DFT results

formula & space group & system & experimental value & theory & calculated E$_{g}$ [eV] \\
\hline
Cr3Si-type Ti$_{3}$Pt & - & +2% biaxial (111) strain at constant perpendicular cell length & unstrained Ti3Pt (Pm-3n): band gap 0 eV (a metal, no gap) & HSE06 hybrid DFT & 0.00 \\
cubic intermetallic Li$_{3}$Tl & Fm$\bar{3}$m & - & - & SCAN & 0.00 \\